Calculated properties

Compound	Symmetry	System	observed	Functional	Remark	ΔE$_{f}$ [eV atom⁻¹]
Pd$_{2}$PtGa$_{2}$	C2	-	-	LDA	doubtful: it includes the strain energy of another functional's geometry	-0.5
Ir$_{2}$NiSn	P4/mmm	-	-	HSE06	-	-0.1
Pb$_{2}$W$_{2}$S$_{3}$Se$_{5}$	P3m1	-	-	LDA	doubtful: it includes the strain energy of another functional's geometry	-0.1
Hg$_{2}$SSe	R3m	ordered, space group R3m, 38% unlike pairs	-	PBEsol+D3	doubtful: it includes the strain energy of another functional's geometry	-0.3
TiCrNb2C4	C2/m	-	-	r2SCAN	doubtful: it includes the strain energy of another functional's geometry	-0.6
RhCu	I4$_{1}$/amd	-	-	r2SCAN+rVV10	doubtful: it includes the strain energy of another functional's geometry	0.1
ThSi2-type USi$_{2}$	-	-	formation enthalpy = -131 kJ/mol, or -0.451 eV/atom (direct-reaction calorimetry)	r2SCAN	-	-0.3
PdSnS$_{4}$	P2/m	-	-	PET-OMAD-S (machine-learned potential)	doubtful: it includes the strain energy of another functional's geometry	-0.3
Lu$_{2}$SnTe	I$\bar{4}$2d	-	-	PBEsol	-	-0.3
CuGa$_{2}$SbSe$_{2}$	I$\bar{4}$m2	-	-	r2SCAN	-	-0.4
Hf3TaMn4	P4/mmm	-	-	PBEsol	-	-0.2
SrSnSe$_{2}$	Pmc2$_{1}$	-	-	r2SCAN	-	-1.4
GaBSbAs	Pmm2	-	-	HSE06	doubtful: it includes the strain energy of another functional's geometry	0.1
PdAlSn	R3m	-	-	RPA@r2SCAN	-	-0.3
CuV$_{2}$O$_{6}$	Amm2	-	-	HSE06	-	-2.0
Al$_{3}$In$_{3}$P$_{2}$Bi$_{3}$Sb	Pmm2	-	-	OFR2	-	-0.1
Hf$_{2}$Sn$_{2}$SSe$_{7}$	P3m1	-	-	HSE06	doubtful: it includes the strain energy of another functional's geometry	-1.0
VTa$_{2}$Se$_{4}$	C2/m	-	-	PET-OMat-S (machine-learned potential)	-	-0.7
Mg$_{3}$CdZn$_{3}$O$_{7}$	R3m	-	-	SevenNet-0 (machine-learned potential)	-	-1.9
Co$_{3}$Zn$_{2}$	P4/mmm	-	-	MACE-MPA-0 (machine-learned potential)	-	0.0
MnNiTe	R3m	-	-	r2SCAN	doubtful: it includes the strain energy of another functional's geometry	-0.3
Cu$_{4}$AuIn	C2/m	-	-	MACE-MPA-0 (machine-learned potential)	-	0.0
Fe$_{2}$Ni$_{7}$	P$\bar{6}$2m	-	-	r2SCAN	-	0.0
Zr4Pt2NiPd	P1	P1 order with 56% unlike pairs	-	PBEsol	-	-0.8
Y$_{6}$NbO$_{12}$	R$\bar{3}$	-	-	PBEsol	-	-3.5
TiNi$_{3}$SiGe	P$\bar{6}$m2	-	-	mBEEF	doubtful: it includes the strain energy of another functional's geometry	-0.2
Cr$_{4}$RuIr$_{4}$	Imm2	-	-	r2SCAN	-	0.1
La$_{3}$Sn$_{4}$Ge$_{2}$	C2/m	-	-	LDA	-	-0.6
Ti3Pb	I4/mmm	-	-	PBEsol	-	-0.1
Zr2VCo2Cu	P1	-	-	PET-OMat-S (machine-learned potential)	-	-0.2
KLi2Pb2Cl8	P-1	-	-	PET-MAD-S 1.6 (machine-learned potential)	-	-1.5
La$_{2}$Ni$_{4}$ZnGa$_{3}$	P$\bar{4}$m2	-	-	LDA	doubtful: it includes the strain energy of another functional's geometry	-0.5